hexagonal PdLaAs (space group P63/mmc)
functional: DFT (PBEsol)
E_f: -1.26 eV/atom

cubic Ru3HoC (space group Pm-3m)
functional: r2SCAN meta-GGA
theoretical density: 11.36 g/cm³
energy relative to competing phases: -15 meV atom⁻¹
Fermi-level density of states: 0.43 per eV per atom

hexagonal Cu6Th2Ba (space group P6/mmm)
functional: r2SCAN meta-GGA
magnetic moment per atom: 0.00 μ_B/atom

Sillén X1 phase BiBaO2Br
functional: r2SCAN+rVV10
theoretical density: 6.71 g/cm³
energy relative to competing phases: -76 meV atom⁻¹
energy of cohesion: 4.58 eV/atom

monoclinic Sn4Sr3S7 (space group Cm)
functional: r2SCAN+rVV10
magnetic moment per atom: 0.00 μ_B/atom

monoclinic MnCoSbO6 (space group C2)
functional: r2SCAN+U
theoretical density: 5.93 g/cm³

tetragonal Ag2BaGe2 (space group I4/mmm), (110) surface plane
functional: r2SCAN meta-GGA
work function: 3.49 eV

10^15.4 cm⁻³ Be-doped GaP from growth at 600 °C and anion share 0.7
functional: VASP (PBEsol)
base-10 logarithm of the hole concentration per cm³: 15.40
log10 dopant solubility [cm^-3]: 19.29
chemical potential excess over saturation: -1.09 eV

PdPtF6 (space group R-3)
functional: r2SCAN meta-GGA
atomic volume: 13.1 Å³/atom
experimental value: volume 13.11 Å³/atom (diffraction)

cubic MoSI (space group F-43m)
functional: HSE06+D3
computed energy band gap: 1.88 eV

rhombohedral NbSBr (space group R3m)
functional: r2SCAN meta-GGA
E_f: -1.25 eV/atom

cubic (3C) C drift region of thickness 20 µm and dopant density 5 × 10^15 cm^-3
functional: Quantum ESPRESSO (PBE)
remark: an upper limit
log₁₀ J_tun at breakdown: -20 A/cm²

tetragonal KRb4F5 (space group I4/m)
functional: r2SCAN meta-GGA
atomic volume: 21.7 Å³/atom

Tl recoil in GaAs under −0.5% strain
functional: PBEsol Born-Oppenheimer dynamics with relativistic knock-on kinematics
minimum electron energy for atomic displacement: 511 keV

tetragonal GaInZnS4 (space group I-4)
functional: r2SCAN+rVV10
theoretical density: 4.02 g/cm³
energy relative to competing phases: 14 meV atom⁻¹
energy of cohesion: 3.66 eV/atom

tetragonal GaInSiTe4 (space group I-4)
functional: r2SCAN meta-GGA
computed lowest direct bandgap: 1.10 eV